Computed values

[r2SCAN+D3(BJ)+SOC] Ga2AlTe3 in C2/m, No. 12 (remark: doubtful: it includes the strain energy of another functional's geometry): formation energy from the elements = -0.43 eV atom⁻¹
[PBEsol] TiNbNi8Ga2 in P-1, No. 2: formation energy from the elements = -0.35 eV atom⁻¹
[r2SCAN] KAlSe2 in I4/mcm, No. 140: lowest zone-centre optic mode frequency (negative when imaginary) = 79.54 1/cm, directionally averaged lattice thermal conductivity κ_L at 300 K = 2.975 W m⁻¹ K⁻¹, 300 K lattice thermal conductivity (LTC) transverse to the c axis = 1.223 W m⁻¹ K⁻¹, κ_L,c(300 K) = 6.478 W m⁻¹ K⁻¹, lattice thermal conductivity (κ_xx + κ_yy + κ_zz)/3 at 300 K with one isotope per element = 3.029 W m⁻¹ K⁻¹
[Stillinger-Weber (force field)] ordered ZnSe0.8Te0.2 in I-4m2, No. 119, -2% biaxial strain in the (100) plane: lowest zone-centre optic mode frequency (negative when imaginary) = 51.91 1/cm
[LDA] Y2Co2Ga in Immm: density of electronic states g(E) within roughly 0.2 eV on either side of the Fermi level = 0.869 states/eV per atom
[PET-OMAD-S+D3(BJ) (machine-learned potential)] CuNbO3 in C2/m, No. 12, +1.6% biaxial strain in the (001) plane: mean atomic volume = 13.1 Å3/atom; vs observed: unstrained CuNbO3 (C2/m): volume 13.54 Å³/atom (diffraction)
[HSE06+D3(BJ)] Hf2SnPtSe8 in P2/m, No. 10: mean atomic volume = 23.3 Å3/atom
[PBEsol] Ti in P6/mmm (remark: without LO-TO splitting): top zone-centre optical mode = 224 1/cm
[r2SCAN] ordered CaMgSn0.25Ge0.75 in I4mm, No. 107: mean atomic volume = 24.6 Å3/atom
[sX-LDA] BiSbSe2Te in P2_1/m, No. 11, at 3 GPa: calculated energy gap = 0.42 eV; vs observed: BiSbSe2Te (alloy, R-3m) at ambient pressure: band gap 0.26 eV (5 K, onset of infrared transmittance)
[PET-OMat-S (machine-learned potential)] Hf4GaPbAs6 in I-42m: mean atomic volume = 20.0 Å3/atom
[PBEsol] LiVOsSn in F-43m: lowest zone-centre optic mode frequency (negative when imaginary) = 180.2 1/cm, directionally averaged lattice thermal conductivity κ_L at 300 K = 10.98 W m⁻¹ K⁻¹, lattice thermal conductivity (κ_xx + κ_yy + κ_zz)/3 at 300 K with one isotope per element = 11.20 W m⁻¹ K⁻¹
[r2SCAN] Ga5AlSb5As in P3m1: lowest zone-centre optic mode frequency (negative when imaginary) = 30.80 1/cm, directionally averaged lattice thermal conductivity κ_L at 300 K = 22.73 W m⁻¹ K⁻¹, 300 K lattice thermal conductivity (LTC) transverse to the c axis = 26.49 W m⁻¹ K⁻¹, lattice thermal conductivity (κ_xx + κ_yy + κ_zz)/3 at 300 K with one isotope per element = 23.18 W m⁻¹ K⁻¹
[PBEsol] NiCu4Al5 in P4/mmm, No. 123: formation energy from the elements = -0.29 eV atom⁻¹
[PBEsol] Al2NP in Pmn21, at 6 GPa: lowest zone-centre optic mode frequency (negative when imaginary) = 62.32 1/cm
[PBEsol] Ba2CaWO6 in C2/m, No. 12: formation energy from the elements = -2.90 eV atom⁻¹
[r2SCAN] YAl3C3 in P6_3/mmc, No. 194: mean atomic volume = 12.5 Å3/atom
[r2SCAN] SnB2TiSe6 in R-3, No. 148 (remark: without LO-TO splitting): top zone-centre optical mode = 706 1/cm
[PBEsol] Lu6As2PSb3 in C2/m, No. 12: bulk elastic modulus = 78 GPa
[PBEsol] La3Y3MgIn2Al3 in Imm2: mean atomic volume = 26.1 Å3/atom
[HISS] MoF5 in C2/c: maximum local spin moment = 0.598 μB
[r2SCAN+D3(BJ)] Sb2OSeS in P1 (remark: doubtful): one-third of the trace of the high-frequency dielectric tensor = 9.661, direction-averaged n(0) = 3.108
[HSEsol] ordered HgS0.75Se0.125Te0.125 in R3m, No. 160, on the lattice of Cd8S6SeTe: calculated energy gap = 0.00 eV
[EV93] La2TaVO8 in I-4m2, No. 119 (remark: doubtful): hole conductivity effective mass (directional harmonic mean) = 5.024 m₀
[HSE06] LaPd2Pt2Ag in Imm2: calculated energy gap = 0.00 eV
[N12] ScSbSe in P4/nmm: mean atomic volume = 22.6 Å3/atom
[PBEsol] LaAg2Al2 in I4/mmm, No. 139, +1% uniaxial strain along [110]: density of electronic states g(E) within roughly 0.2 eV on either side of the Fermi level = 0.623 states/eV per atom, strain energy = 0.365 meV per atom, applied uniaxial stress (σ > 0 for tension) = 0.641 GPa
[PBEsol] MnAl3 in Pm-3m, No. 221, at 12 GPa: density of electronic states g(E) within roughly 0.2 eV on either side of the Fermi level = 0.450 states/eV per atom, mean Fermi velocity ⟨v_F⟩ = 4.624 10⁵ m/s, DOS spin polarization near E_F = -31.77 %, maximum local spin moment = 1.782 μB
[PBEsol] Ti2AlO in P6_3/mmc, No. 194: C33 = 285.6 GPa, C44 = 109.5 GPa, Hill-averaged Poisson ratio = 0.258, isotropic aggregate V_P = 7.997 km/s, v_t (polycrystal) = 4.569 km/s, θ_D^el = 648.8 K
[r2SCAN] MgZn2S3 in Cmc2_1, No. 36: total (electronic + ionic) dielectric constant = 7.7
[r2SCAN+rVV10] WF5 in C2/c: formation energy from the elements = -2.66 eV atom⁻¹; vs observed: WF5 (C2/m): formation enthalpy -1457 kJ/mol (alkaline hydrolysis calorimetry)
[r2SCAN+rVV10] ordered ZnSe0.5S0.25Te0.25 in Pm, No. 6: formation energy from the elements = -0.59 eV atom⁻¹